Simulation summary

When Tl4MoO5 (I4) is calculated with r²SCAN, the net magnetization is 0.00 μB per atom. When Na3VO4 (No. 31) is calculated with r2SCAN+rVV10, the E_form is -2.36 eV atom⁻¹. Experimentally, Na3VO4 (phase not stated) has a formation enthalpy of -1756 kJ/mol (hexagonal). We ran r²SCAN on ordered Ba0.5Sr0.5CuSi (No. 164) (wavelength: 633, thickness: 10) and found that its ΔR between polarizations at 633 nm is 31 points. When TaNiB2 (Pnma) is calculated with r²SCAN, the net magnetization is 0.00 μB per atom. When Pd2HgP2S2 (No. 14) is calculated with r²SCAN, the high-frequency dielectric constant is 11.18. We ran HSE on CaLaGaO4 (No. 62) and found that its calculated band gap is 5.14 eV. We ran r2SCAN+D4 on ThNF (No. 164) and found that its net magnetization is 0.00 μB per atom. We ran r2SCAN+rVV10 on CaLu2Se4 (No. 10) and found that its maximum eigenvalue of the hole effective-mass tensor is 1.34 m₀, its VB1–VB2 splitting at the VBM is 0.05 eV, its closest approach in energy of the next band to the lowest conduction band in the vicinity of the CBM is 1.66 eV and its closest approach in energy of the top valence band to the next lower band around the VBM is 0.00 eV. When Ti4C3N (No. 139) is calculated with r²SCAN, the density ρ is 5.04 g/cm³, the decomposition energy ΔEd (compound minus competing phases) is -3 meV/atom, the E_coh is 7.05 eV atom⁻¹ and the DOS(EF) is 0.22 per eV per atom. When chalcopyrite CuBSe2 (No. 122) is calculated with HSE, the calculated minimum direct energy gap is 2.36 eV. When Cs2Ge3O7 (P-421m) is calculated with r2SCAN+rVV10, the average volume per atom is 17.7 A^3/atom. We ran rev-vdW-DF2 on GeOF2 (No. 15) and found that its average volume per atom is 10.8 A^3/atom. We ran r²SCAN on Nb2Pd (No. 69) and found that its average volume per atom is 16.8 A^3/atom. When NaSn2 (No. 191) is calculated with r²SCAN, the average volume per atom is 26.1 A^3/atom. Measurements on NaSn2 (C2/m) find a volume of 28.91 Å³/atom (150 K, diffraction). We ran r²SCAN on Li2PdPt (No. 187) and found that its r2SCAN square-wire resistivity ρ (w = 8 nm, T = 300 K) is 7.7 uOhm cm. We ran r²SCAN on BaIrSi (No. 198) and found that its K0 is 84 GPa. When Rb2Hg2PdBr8 (No. 12) is calculated with r2SCAN+rVV10, the density ρ is 5.41 g/cm³, the decomposition energy ΔEd (compound minus competing phases) is -14 meV/atom and the E_coh is 2.49 eV atom⁻¹. When NH4I (No. 129) is calculated with r2SCAN+D4, the density ρ is 2.96 g/cm³ and the decomposition energy ΔEd (compound minus competing phases) is -92 meV/atom. In the lab, NH4I (Fm-3m) shows a density of 2.5 g/cm³ (288 K). We ran r2SCAN+rVV10 on anti-Ruddlesden-Popper Ca4Sb2O (No. 139) and found that its calculated minimum direct energy gap is 1.51 eV. We ran r2SCAN+rVV10 on Zr4TiTe4 (I4/m) and found that its density ρ is 6.97 g/cm³, its decomposition energy ΔEd (compound minus competing phases) is 27 meV/atom, its E_coh is 5.25 eV atom⁻¹ and its DOS(EF) is 0.56 per eV per atom. When K2PdO2 (No. 71) is calculated with HSE, the calculated minimum direct energy gap is 3.55 eV. We ran HSE on NbOBrF (No. 5) and found that its calculated minimum direct energy gap is 1.62 eV. When BaCuTeF (No. 129) is calculated with r2SCAN+rVV10 with independent particles and HSE06's gap, the ion-clamped dielectric constant within the independent-particle approximation (IPA) is 6.13, the spread of the absorption onset energy E_onset between polarisations is 0.78 eV, the maximum theoretical power conversion efficiency (PCE) of a solar absorber layer 500 nm thick is 9.1 % and the abs. coeff. (589 nm) is 0.18 per μm. We ran r2SCAN+rVV10 on Tl4SnS3 (No. 108) and found that its average volume per atom is 27.0 A^3/atom. When Tl4SnS3 (P4/ncc) is measured, the volume is 27.26 Å³/atom (diffraction). We ran r2SCAN with independent particles and G0W0's gap, where absorption reaches 1 per μm on ordered GeTe0.5Se0.5 (No. 186) (remark: by direct transitions alone, 0.58 eV above the indirect gap) and found that its photon energy at α = 1 × 10⁴ cm⁻¹ is 0.98 eV. We ran an independent-particle absorption spectrum (r2SCAN, shifted to HSE06's gap) on W2Sb3O9(BO3) (P1) and found that its optical birefringence at 589 nm is 0.093, its refractive index n (λ = 589 nm) is 2.16 and its calculated blueshift of the optical absorption onset from the electronic band gap is 0.43 eV. When chalcopyrite LiInTe2 (No. 122) is calculated with r²SCAN, the E_form is -0.78 eV atom⁻¹. We ran r²SCAN on NaHoGeO4 (No. 62) (remark: 4f moments left out) and found that its net magnetization is 0.00 μB per atom. We ran GGA-PBEsol on Ni3P (No. 62) and found that its E_form is -0.49 eV atom⁻¹. Experimentally, Ni3P (tetragonal, I-4) has a formation enthalpy of -220.1 kJ/mol (298 K). When GaCl3 (C2/m) is calculated with r2SCAN+D4, the net magnetization is 0.00 μB per atom. When CsNbB2O6 (No. 31) is calculated with r2SCAN, of the electrons alone, at long wavelengths, the index of refraction (n) is 1.799 and the birefringence δ is 0.074. We ran isotropic Eliashberg theory in PBEsol on YTe (No. 129) and found that its superconducting Tc within the isotropic approximation to Eliashberg theory is 0.4 K. As measured, YTe (Fm-3m) has a superconducting temperature of 1.02 K.